First-principles data

When the (100) surface of CaAgAsO4 (space group I-4) (8.4 Å film) is calculated with GGA-PBEsol, the ionization potential (IP) is 5.8 eV. We ran HSE on a cesium tin fluoride(0 1 0) slab (space group Pnma) (9.0-Å-thick slab) and found that its calculated minimum direct band gap is 4.943 eV. When neutral fluorine in an interstitial position (F_i) in cubic Rb4MoS4 (space group P-43m) (36-atom cell) is calculated with r²SCAN, the largest host-atom relaxation distance is 0.120 Å. We ran rev-vdW-DF2 on a Ti$_2$Se(1 1 0) slab (space group C2/m) (9.8-Å-thick slab) and found that its work function Φ is 3.8 eV. We ran r²SCAN+rVV10 on a sheet of Sn2NiF6 and found that its EA is 4.0 eV. We ran GGA-PBEsol on a neutral vacant Sb site (Va$_{\mathrm{Sb}}$) (site 2 of 2) in ordered InAs$_{0.2}$Sb$_{0.8}$ (space group C2/m) (30-atom supercell, referenced to the pure elements) and found that its formation energy E$_f$ is 0.7 eV. We ran LDA on C substituting for N in GaAlNSb (space group Cc) (1 in 8) (remark: doubtful: it includes the strain energy of another functional's geometry) and found that its substitutional energy is 2.9 eV. In the lab, BaFe2Al9 (P6/mmm) shows a = 8.019, c = 3.935 Å (300 K, neutron powder diffraction). We ran r²SCAN on BaFe2Al9 (space group P6/mmm) and found that its length of lattice vector a is 7.924 Å and its c is 3.955 Å. We ran GGA-PBEsol on a neutral Ta vacancy in Ta2Pt9Ag (space group P4/mmm) (24-atom cell, from the pure elements) and found that its formation energy E$_f$ is 4.0 eV. We ran PBEsol+DMFT on SnFe$_3$Mg$_2$ (space group R$\bar{3}$m) and found that its largest screened d-shell local moment in the paramagnetic phase is 1.700 μ_B and its largest instantaneous d-shell magnetic moment is 2.258 μ_B. When BaZrP2 (space group C2/m) is calculated with vdW-DF3-opt1, the near-Fermi-level density of states (DOS, window half-width ≈ 0.4 eV) is 0.231 states/eV per atom. Measurements on undoped BN (hexagonal, P63/mmc) find a band gap of 6.4 eV (approximate). When a Ga-on-B substitution (Ga$_{\mathrm{B}}$) in h-boron nitride (space group P6$_3$/mmc) (5.56% Ga doping) is calculated with HSE, the calculated widest gap in the density of states around E$_F$ is 4.864 eV and the calculated energy gap between occupied and unoccupied states is 4.864 eV. When the (001) facet of tetragonal U2RhC2 (space group I4/mmm) (6.2 Å film) is calculated with GGA-PBEsol, the work function Φ is 3.1 eV. We ran PET-MAD-S 1.6 (machine-learned potential) on ullmannite-type IrSbSe (space group P2$_1$3) and found that its mean atomic volume is 20 Å³ per atom. We ran HSE on the (110) surface of Mn2CoZn (space group P4mm) (6.0 Å film) and found that its net magnetization is 2.3 μB/atom. We ran mBEEF on a (001) slab of Pt$_2$Fe$_2$V (~8 Å thick ({110} of the parent tetragonal lattice)) (remark: doubtful) and found that its net magnetization is 0.9 μB/atom. We ran HSE on a GaCu$_2$Y$_2$(1 1 0) slab (space group Cmmm) (3.9-Å-thick slab) and found that its near-Fermi-level density of states (DOS, window half-width ≈ 0.2 eV) is 0.464 states/eV per atom. When an InAg$_2$ScO$_4$(10$\bar{1}$0) slab (space group P$\bar{3}$m1) (8.4-Å-thick slab) is calculated with GGA-PBEsol, the ionization potential (IP) is 5.4 eV. When Fe$_6$Mn$_3$Si$_2$Ge (space group Immm) is calculated with PBEsol+DMFT, the largest screened d-shell local moment in the paramagnetic phase is 2.717 μ_B and the largest instantaneous d-shell magnetic moment is 3.050 μ_B. We ran HSE06+D3(BJ) on Nb2TiSe6 (space group C2/m) (remark: doubtful: it includes the strain energy of another functional's geometry) and found that its E$_f$ is -1.0 eV per atom. We ran WC on SnGeSeTe (space group Cc) and found that its calculated energy gap between occupied and unoccupied states is 0.192 eV. We ran LDA on HfCu$_2$As$_2$ (space group P$\bar{3}$m1) and found that its near-Fermi-level density of states (DOS, window half-width ≈ 0.4 eV) is 0.214 states/eV per atom. We ran r²SCAN on a (111) slab of titanium trialuminide (film thickness ~9 Å) and found that its near-Fermi-level density of states (DOS, window half-width ≈ 0.2 eV) is 0.373 states/eV per atom. We ran vdW-DF2 on a neutral native Pd interstitial (Pd$_{\mathrm{i}}$) in In$_6$Pd$_6$Sr (space group C2/m) (26-atom simulation cell) and found that its near-Fermi-level density of states (DOS, window half-width ≈ 0.4 eV) is 0.449 states/eV per atom.